First-principles data

DFT-LDA predicts that a (010) film of ZrSiN2F2 (about 7 Å thick (on the ordered crystal's own axes), with Br for the outermost F) has a CBM depth below vacuum of 3.1 eV. WC gives the (010) face of dilithium cuprate [Immm, no. 71] (7.4-Å-thick slab) a largest single-site spin moment (m$_{max}$) of 0.569 μ_B. PW91 predicts that a slab model of the (11-20) surface of cadmium silicon diarsenide (approximately 8 Å thick, indexed in the ordered unit cell, with Bi on the outermost As sites) has a calculated bandgap energy of 0.2 eV. HSE06 hybrid DFT predicts that silicon(IV) oxide [P2$_1$3, no. 198] has a calculated largest spacing between adjacent energy levels near the Fermi level of 7.599 eV and a calculated highest occupied to lowest unoccupied eigenvalue gap of 7.599 eV. Measurements on SiO2 (α-quartz, P3121) find a band gap of 8.9 eV. optB86b-vdW predicts that the (001) face of cubic palladium diselenide (12.5-Å-thick slab) has a density of electronic states g(E) within roughly 0.2 eV on either side of the Fermi level of 0.462 states/eV per atom. PBE+rVV10L gives a slab model of the (110) surface of common salt (≈8 Å thick, Na → K substitution at the outermost Na sites) a CBM depth below vacuum of 1.3 eV. MS2 predicts that the neutral Li self-interstitial ($\mathrm{Li_{i}}$) in lithium bisulfide [Pmc2$_1$, no. 26] (24-atom cell, μ$_i$ = μ$_i$(pure element)) (remark: doubtful: it includes the strain energy of another functional's geometry) has an energy of formation of 1.0 eV. DFT (PBEsol) predicts that InAl3As3P [Cm] has a mean atomic volume of 23 Å3/atom. DFT (PBEsol) predicts that Ag$_3$In$_2$BiO$_6$ [C2/m, no. 12] (remark: doubtful: the cell and its end members may not have kept one structure) has a mixing energy relative to AgInO$_2$ and AgBiO$_2$ in the R-3m structure of -8.121 meV per atom. DFT (PBE) gives beta-quartz germanium(IV) oxide (remark: doubtful: it includes the strain energy of another functional's geometry) a heat of formation of -1.5 eV atom⁻¹. Measurements on GeO2 (phase not stated) find a formation enthalpy of -580 kJ/mol (298 K). DFT (PBEsol) predicts that the (010) face of PtPd$_3$Ni$_2$Si$_3$ [Amm2, no. 38] (10.6-Å-thick slab) has an average nearest-neighbour interatomic distance of 2.335 Å, a slab thickness d between the centres of the outermost atoms of 9.370 Å and a min. internuclear distance of 2.272 Å. DFT (PBEsol) gives Ni2Cu3 [C2/m] a total magnetic moment per atom of 0.0 μ_B/atom. DFT (PBEsol) gives the (110) face of PtNi$_3$ [P4/mmm, no. 123] (7.4-Å-thick slab) an average nearest-neighbour interatomic distance of 2.415 Å, a slab thickness d between the centres of the outermost atoms of 5.679 Å and a min. internuclear distance of 2.343 Å. PBE0@PBE gives the (110) face of zinc-blende cadmium(II) telluride (11.5-Å-thick slab) a calculated smallest direct gap of 2.728 eV. Experiment gives bulk CdTe (F-43m) a band gap of 1.56 eV (bulk). HSE06@PBE predicts that a Cl atom occupying an O lattice site ($\mathrm{Cl_{O}}$) in magnesium dioxide [Pa-3, no. 205] (dopant: Cl, 12.5%) (remark: doubtful) has a calculated largest spacing between adjacent energy levels near the Fermi level of 2.698 eV. Measurements on MgO2 (Pa-3) find an optical gap of 4.41 eV (nanostructure, UV-Vis absorption). DFT (PBEsol) predicts that a neutral O vacancy (next to 1 Ge and 2 Hf) in HfGeO4 [Cmmm] (24-atom cell) has a mean outward NN displacement Δr around the defect of -0.126 Å and a max. displacement of host atoms of 0.527 Å. DFT (PBEsol) predicts that the (100) face of WRuO$_4$ [Cmmm, no. 65] (6.8-Å-thick slab) has a density of electronic states g(E) within roughly 0.2 eV on either side of the Fermi level of 0.612 states/eV per atom. DFT (PBEsol) predicts that the (100) face of trirutile magnesium ditantalate (4.7-Å-thick slab) has a VBM depth below vacuum of 8.1 eV. DFT (PBE) predicts that the (001) surface of MnS2 [Pa-3] (8.2 Å film) (remark: doubtful) has a calculated bandgap energy of 0.0 eV. vdW-DF-C09 gives the (110) surface of rock-salt TaC [Fm-3m] (7.9 Å film) a density of electronic states g(E) within roughly 0.2 eV on either side of the Fermi level of 0.454 states/eV per atom. DFT-LDA gives MnBi$_2$Te$_4$ [R-3m, no. 166] a largest single-site spin moment (m$_{max}$) of 4.083 μ_B. As measured, it has an ordered moment of 4.04 μB (for Mn, 10 K, neutron powder diffraction). PBE+D3(BJ) predicts that a Te atom occupying an I lattice site ($\mathrm{Te_{I}}$) in antimony selenide iodide [Pnma, no. 62] (dopant: Te, 12.5%) has a net spin magnetic moment per cell of 1 μ_B and a largest single-site spin moment (m$_{max}$) of 0.310 μ_B. DFT-LDA predicts that greenockite (cadmium monosulfide) has a calculated bandgap energy of 1.2 eV. As measured, it has a band gap of 2.42 eV. PBE0@PBE predicts that a neutral Se vacancy ($\mathrm{V_{Se}}$) in Cd$_3$S$_2$Se [P31m, no. 157] (calculated in a cell of 36 atoms) has a calculated largest spacing between adjacent energy levels near the Fermi level of 3.209 eV and a calculated highest occupied to lowest unoccupied eigenvalue gap of 3.209 eV. DFT (PBE) gives Pb$_4$Al$_2$TaNbO$_{12}$ [I4/mmm, no. 139] (remark: doubtful: it includes the strain energy of another functional's geometry) a mixing energy relative to Pb$_2$AlTaO$_6$ and Pb$_2$AlNbO$_6$ in the P4/mmm structure of 0.149 meV per atom. r2SCAN meta-GGA predicts that a Sb atom occupying a Se lattice site ($\mathrm{Sb_{Se}}$) (site 3 of 3) in ordered CdSe$_{0.5}$Te$_{0.5}$ [Cm, no. 8] (dopant: Sb, 16.7%) (remark: doubtful) has a net spin magnetic moment per cell of 0.252 μ_B and a largest single-site spin moment (m$_{max}$) of 0.058 μ_B. PBE+D3(BJ) predicts that a neutral Se vacancy (site 4 of 4) in HfSSe [Pm] (24-atom cell) has a mean outward NN displacement Δr around the defect of 0.039 Å and a max. displacement of host atoms of 0.051 Å. r2SCAN meta-GGA predicts that Ga substituting for Al (next to 8 Al, 1 Nb and 3 Ti) in TiNbAl6 [C2/m] (1 in 18) has an a-axis length of 9.399 Å, a b of 3.820 Å, a unit-cell edge length c of 7.653 Å, a mean distance between the dopant and its 12 nearest neighbours of 2.815 Å and a volumetric strain based on volume per atom of -0.211 %. DFT (PBEsol) predicts that an As atom occupying a S lattice site ($\mathrm{As_{S}}$) (site 4 of 4) in iridium disulphide [Pnma, no. 62] (substituted fraction x = 1/32) has an energy of substitution of 0.9 eV. DFT (PBEsol) predicts that BaZrGe$_2$ [Pmn2$_1$, no. 31] has a density of electronic states g(E) within roughly 0.2 eV on either side of the Fermi level of 0.588 states/eV per atom. rVV10 gives the (110) face of B2 ScRh [Pm-3m, no. 221] (11.3-Å-thick slab) a surface energy γ of 1.8 J/m². SevenNet-0 (machine-learned potential) gives HfZrMo$_2$W$_2$ [Imm2, no. 44] a shear sound speed (polycrystalline) of 1.835 km s⁻¹ and a θ$_D$ from elastic constants of 234.0 K.